Computed values

rhombohedral bismuth(III) selenide [R3̄c], (0001) facet, 9.7 Å thin film
functional: HSEsol
calculated lowest direct band-gap energy E_dir: 1.415 eV
experiment: bulk Bi2Se3 (R-3m): band gap 0.29 eV

trigonal strontium arsenide [P3̄m1], (0001) facet, 6.7 Å thin film
functional: hybrid DFT (HSE06)
calculated lowest direct band-gap energy E_dir: 2.028 eV

tetragonal ordered Mg₀.₅Zn₀.₅O [P4̄m2], (100) facet, 8.1 Å thin film
functional: HISS
calculated lowest direct band-gap energy E_dir: 4.443 eV
experiment: Mg0.5Zn0.5O (alloy, P63mc): band gap 4.5 eV (film)

thortveitite-type Sc2Ge2O7 [C2/m], (110) surface, 15.4 Å film
functional: r²SCAN+D3(BJ)-ATM
calculated lowest direct band-gap energy E_dir: 4.760 eV

tetragonal KNaCdSnS₄ [I4̄], (100) facet, 7.0 Å thin film
functional: r²SCAN+rVV10
calculated lowest direct band-gap energy E_dir: 2.569 eV

tetragonal RuIn₃ [P4₂/mnm]
functional: DFT (r2SCAN)
calculated lowest direct band-gap energy E_dir: 0.776 eV

orthorhombic Cu₂GeSSe₂ [Cmc2₁]
functional: HSEsol+SOC
calculated lowest direct band-gap energy E_dir: 1.032 eV
harmonic mean of the directional hole effective masses: 0.379 m₀

tetragonal Ba₂MgF₆ [I4/mmm]
functional: HSE12s+SOC
calculated lowest direct band-gap energy E_dir: 9.549 eV